{"compound": "InGa2Y3N6", "space_group": "Cm", "method": "TPSS", "hole eff. mass (directional harmonic avg.) [m_e]": 0.687}
{"compound": "Mg5Se2Te3", "space_group": "C2/m", "system": "(100) surface, 9.2 Å film", "method": "GGA-PBEsol", "CBM depth below vacuum [eV]": 3.80}
{"compound": "Pb6S5Se", "space_group": "P-3m1", "method": "MACE-MPA-0 (machine-learned potential)", "V/N [Å³/atom]": 27.7}
{"compound": "ZB GaAs", "system": "(110) surface, 4.1 Å thick", "observed": "electron affinity 4.07 eV (single crystal, (110) face, photoelectric threshold minus gap)", "method": "GGA-PBE", "CBM depth below vacuum [eV]": 3.74}
{"compound": "Sn2CuAu", "space_group": "P-3m1", "method": "GGA-PBE", "V/N [Å³/atom]": 21.5}
{"compound": "TiSi", "space_group": "Cmmm", "system": "(010) surface, 8.2 Å film", "method": "WC", "remark": "doubtful: it includes the strain energy of another functional's geometry", "E_surf [J m⁻²]": 1.38}
{"compound": "InF3", "space_group": "R-3c", "system": "neutral interstitial O atom, indium-rich, 32 atoms/cell", "method": "GGA-PBE", "E_f [eV]": 2.36}
{"compound": "Ni5Te8", "space_group": "P-3m1", "system": "I dopant on a Te site (3-fold site), 12.5% I-doped", "method": "GGA-PBEsol", "D(E) averaged from about 0.4 eV below to about 0.4 eV above EF [states/eV per atom]": 0.629}
{"compound": "TiHfN", "space_group": "Cmmm", "method": "GGA-PBE", "lowest ω_opt(Γ) (< 0 if imaginary) [1/cm]": 53.13}
{"compound": "MgNaBO3", "space_group": "C2/c", "system": "Pb dopant on a Na site, substituted fraction x = 1/6", "method": "DFT-LDA", "total magnetic moment per cell [μB]": 1, "max. atomic spin moment ms [μB]": 0.289}
{"compound": "Sb", "system": "(0001) film, approximately 7 Å thick", "method": "PW91", "calculated bandgap [eV]": 0.00}
{"compound": "t-ZrO2", "system": "(100) surface, 9.1 Å thick", "observed": "ZrO2 (phase not stated): electron affinity 2.4 eV", "method": "PBE0@PBE", "CBM depth below vacuum [eV]": 1.16}
{"compound": "cubic TaKO3", "system": "neutral Ta self-interstitial, periodic cell with 40 atoms", "observed": "undoped TaKO3 (Pm-3m): band gap 3.5 eV (powder, diffuse reflectance)", "method": "revPBE", "remark": "doubtful: the moment doesn't fit the electron count, so bands are partly filled on this k-mesh", "calculated maximum gap around the Fermi energy [eV]": 1.028, "calculated energy gap between occupied and unoccupied states [eV]": 0.000}
{"compound": "Sb3In2", "space_group": "P-3m1", "system": "(10-11) surface, 14.3 Å film", "method": "AM05", "D(E) averaged from about 0.2 eV below to about 0.2 eV above EF [states/eV per atom]": 0.319}
{"compound": "Al4GeO8", "space_group": "C2/m", "system": "neutral O vacancy (next to 2 Al and 1 Ge), periodic cell with 26 atoms", "method": "HSE06@PBE", "calculated maximum gap around the Fermi energy [eV]": 3.613, "calculated energy gap between occupied and unoccupied states [eV]": 3.613}
{"compound": "GaAlSb2", "space_group": "P3m1", "system": "(11-20) surface, 4.3 Å film", "method": "HSE06@PBE", "calculated lowest direct bandgap [eV]": 1.961}